First-principles data

| crystal | space group | case | functional | volume [Å³ per atom] | experiment |
|---|---|---|---|---|---|
| hexagonal Ni2Si | - | at a pressure of 15 GPa | DFT-PBEsol | 10 | Ni2Si (P63/mmc) at ambient pressure: volume 10.51 Å³/atom (diffraction) |
| rhombohedral NaMn3Fe2O8 | R3m | at a pressure of 3 GPa | SevenNet-0 (machine-learned potential) | 11 | - |
| rhombohedral BiFeO3 | - | uniaxially strained by -2% along [1-100] | DFT-PBEsol | 12 | unstrained BiFeO3 (R3c): volume 12.40 Å³/atom (10 K, diffraction) |
| Cd7ZnS4Te4 | R3m | +1% uniaxial strain along [0001] | Stillinger-Weber (force field) | 28 | - |
| NaCl-type NaH | - | - | optB88-vdW | 14 | volume 14.53 Å³/atom (diffraction) |
| InGa3Se4 | P3m1 | - | PBE+D3(BJ) | 26 | - |
| orthorhombic CdMg3S2Se2 | Cmm2 | ε_biax = +1.5% in the (001) plane | DFT-PBEsol | 25 | - |
| orthorhombic WTa2 | Fmmm | - | DFT-PBEsol | 17 | - |
| ZnGeSi2N4 | I-4 | - | DFT-PBE | 12 | - |
| HfZrO4 | P-4m2 | - | PET-OMat-S (machine-learned potential) | 11 | - |
| trigonal MgCd5S6 | P31m | - | DFT-r2SCAN | 25 | - |
| trigonal Mo3Si5C8 | P3m1 | ε_biax = +0.75% in the (0001) plane | PET-MAD-S 1.6 (machine-learned potential) | 11 | - |
| orthorhombic Ba2ZrTiO6 | Pmm2 | uniaxially strained by -0.8% along [100] | PET-OMat-S (machine-learned potential) | 14 | - |
| InGaNAs | R3m | - | AM05 | 19 | - |
| orthorhombic Sm2Co7AsP3 | Pmn21 | - | DFT-PBE | 14 | - |
| orthorhombic W5MoN6 | Imm2 | ε_biax = +4.5% in the (001) plane | PET-OMAD-S (machine-learned potential) | 11 | - |
| GaVS2Se2 | P-4m2 | -1.5% biaxial strain in the (001) plane | PBE+D3(BJ) | 23 | - |
| monoclinic In3AlP4 | Cm | - | DFT-r2SCAN | 24 | - |
| tetragonal SrSnO3 | P4/mbm | - | DFT-PBE | 14 | SrSnO3 (Pnma): volume 13.07 Å³/atom (diffraction) |
| orthorhombic CuSnO2 | Pmm2 | - | rev-vdW-DF2 | 16 | - |
| tetragonal BaCa2PbO | P4/mmm | - | DFT-PBE | 27 | - |
| rhombohedral GeSc2Te4 | R-3m | - | DFT-PBEsol | 29 | - |
| hexagonal Hf2P | P-62m | - | MACE-MPA-0 (machine-learned potential) | 18 | - |
| hexagonal MoSSe | P-6m2 | ε_biax = +3% in the (0001) plane | DFT (LDA) | 19 | - |